DFT results

| compound | space group | functional | remark | formation energy from the elements [eV atom⁻¹] | observed |
|---|---|---|---|---|---|
| rhombohedral Ti2InN | R3m | OFR2 | - | -1.2 | - |
| orthorhombic NaLiPd3O4 | Imm2 | LDA | doubtful: it includes the strain energy of another functional's geometry | -1.2 | - |
| MgBeGe2As2P2 | C2 | PET-OMAD-S (machine-learned potential) | - | -0.2 | - |
| orthorhombic TiCu | Pmma | optB86b-vdW | doubtful: it includes the strain energy of another functional's geometry | -0.1 | TiCu (P4/nmm): formation enthalpy = -22.25 kJ/mol (calorimetry) |
| hexagonal TiSi (titanium monosilicide) | P6_3/mmc | r2SCAN | - | -0.5 | TiSi (Pnma): formation enthalpy = -159 kJ/mol, or -0.824 eV/atom |
| AgCuAl2S4 | I-42m | LDA | - | -0.9 | - |
| hexagonal HfSiC2 | P6_3mc | MS-PBEl | - | -0.1 | - |
| tetragonal Sr2HfO3F2 | P4/nmm | r2SCAN | - | -3.8 | - |
| LuZr3In2 | P-3m1 | PET-OMat-S (machine-learned potential) | - | -0.2 | - |
| Mg2Zn2SnWO8 | C2/m | PBEsol | - | -1.9 | - |
| Cu2InGaTe4 | I-42m | PBEsol | - | -0.2 | - |
| cubic LaPdP | F-43m | PET-OMat-S (machine-learned potential) | - | -1.0 | - |
| tetragonal CdZnGe2Bi4 | I-4 | PET-OMat-S (machine-learned potential) | - | 0.2 | - |
| tetragonal YGa2AlN4 | I-4 | PBEsol | - | -0.9 | - |
| tetragonal ZrPd5Ga | P4/mmm | r2SCAN | - | -0.8 | - |
| monoclinic AuAs3O8 | C2/m | r2SCAN+rVV10 | - | -1.0 | - |
| GePb5C2 | P3m1 | MACE-MPA-0 (machine-learned potential) | - | 0.8 | - |
| rhombohedral PbLa2SnO6 | R3 | HSE06 | - | -2.4 | - |
| orthorhombic ZrTa2Ru6In3 | Cmmm | N12 | - | -0.4 | - |
| orthorhombic Hf3Sc5In | Imm2 | MACE-MPA-0 (machine-learned potential) | - | 0.0 | - |
| tetragonal ordered K2Te0.5Se0.5 | P4/mmm | r2SCAN | - | -1.3 | - |
| tetragonal Cu2InAlTe4 | I-4 | PET-OMat-S+D3(BJ) (machine-learned potential) | - | -0.2 | - |
| tetragonal Bi2O2Se (bismuth oxyselenide) | I4/mmm | r2SCAN | - | -1.0 | formation enthalpy = -437.7 kJ/mol, or -0.9072 eV/atom (298 K, temperature dependence of measured decomposition pressure) |
| triclinic Ba2Sr2Ti2Se7S | P1 | HSE06 | - | -1.9 | - |
| rhombohedral AgInTe2 (silver indium telluride) | R3m | PET-MAD-S 1.6 (machine-learned potential) | - | -0.3 | AgInTe2 (I-42d): formation enthalpy = -123 kJ/mol |
| trigonal BaSrZn2Si2 | P-3m1 | SG4 | - | -0.4 | - |
| Cs2CuAuO4 | Amm2 | PBEsol | - | -0.9 | - |
| tetragonal CuHg2AlSe4 | I-42m | optB88-vdW | doubtful: it includes the strain energy of another functional's geometry | -0.5 | - |
| CsRb2Br3 | P-3m1 | HSE06 | - | -1.9 | - |
| monoclinic ScInZr4N6 | C2/m | PBEsol | - | -1.6 | - |
| monoclinic K2YBiS4 | P2/m | PET-OMat-S (machine-learned potential) | - | -1.4 | - |
| orthorhombic In4BPAs4 | Imm2 | HSE06 | - | -0.1 | - |